Computed values

compound; space group; case; method; remark; theoretical band gap [eV]; measured
SrMg₅As₄; P3̄m1; -; r2SCAN0; -; 2.60; -
SnSTe; P3m1; -; HSE12s; -; 0.00; -
Sr₃CaSe₈; P2; -; DFT (PBEsol); -; 0.35; -
InAl2N3; P3m1; -2% uniaxial strain along [0001]; DD-PBE0; -; 2.64; -
Fr₂MnI₅Cl; I4mm; -; HSE06 hybrid DFT; doubtful: the run may have ended in a false, metastable or unconverged electronic or spin state; 0.00; -
GeSi₃O₈; C2/m; -; B3LYP; -; 6.41; -
CaZnP; C2/m; +3% uniaxial strain along [010]; MS-PBEl; -; 0.78; -
Sc2HfInC; P4/mmm; +1% uniaxial strain along [110]; LDA+SOC; -; 0.00; -
MoW₃; P2/m; on the lattice of TiW3; rMS-RPBEl; -; 0.00; -
GaBr₂I; C2/m; at 4 GPa; DFT-LDA; -; 2.26; -
orthorhombic BeSiN₂; -; -; HISS; -; 7.30; -
K₂LiYI₆; Fm3̄m; -; HSE06 hybrid DFT; -; 4.02; -
Al2In3Ga3N8; P3m1; -; HSE06 hybrid DFT; -; 1.35; -
HgZn₄STe₄; I4̄; -; PBE0-1/3; -; 2.94; -
Cd2ZnSe3; I-4m2; at 3 GPa; r2SCAN0; -; 2.75; Cd2ZnSe3 (alloy, P63mc) at ambient pressure: band gap 1.99 eV (295 K, photoluminescence)
Cd2AgZn; Pm; -; HSE06 hybrid DFT; -; 0.00; -
Cs₂LiScCl₆; Fm3̄m; at 1 GPa; HSE12s; -; 5.68; -
NaRa₂O₆Br; Fm3̄m; -1.5% biaxial strain in the (001) plane; N12-SX; -; 2.89; -
AgSn₂; Fm3̄m; +1.6% biaxial strain in the (111) plane; HSEsol; -; 0.00; -
thortveitite-type In₂Si₂O₇; -; -2.4% uniaxial strain along [010]; GLLB-SC; -; 5.58; -
NaBiSe2; R3m; -; HSE06 hybrid DFT; -; 1.44; -
Ba₂SrV₂O₈; R3̄m; -; HSE06 hybrid DFT; -; 5.48; -
BaSrY₂Se₆; Cm; -; HSE06 hybrid DFT; -; 2.87; -
HfMoB₂; Amm2; on the lattice of TaMoB2; DFT-LDA; -; 0.00; -
Na₃H₂At; I4/mmm; -1% biaxial strain in the (001) plane; WC; -; 3.22; -
GeSi₂; P3̄m1; +1% biaxial strain in the (0001) plane; HSE06 hybrid DFT; -; 1.07; -
Sr₂Zn₂BiSbF₂; P4mm; -; r2SCAN+rVV10+SOC; -; 0.00; -
LaYMn₂Co₂P₄; C222; -; r2SCAN meta-GGA; -; 0.00; -
Mg₅SSe₄; I4/mmm; -1.5% biaxial strain in the (001) plane; DFT (PBEsol); -; 1.88; -
Ti3Co2In3; P-62m; on the lattice of Zr3Co2In3; HSE06 hybrid DFT; -; 0.00; -
LiTiPdTl; F4̄3m; on the lattice of LiTiPdAl; PBE0; -; 1.63; -
Sr₂IrNi₂; Immm; -; HSE06 hybrid DFT; -; 0.00; -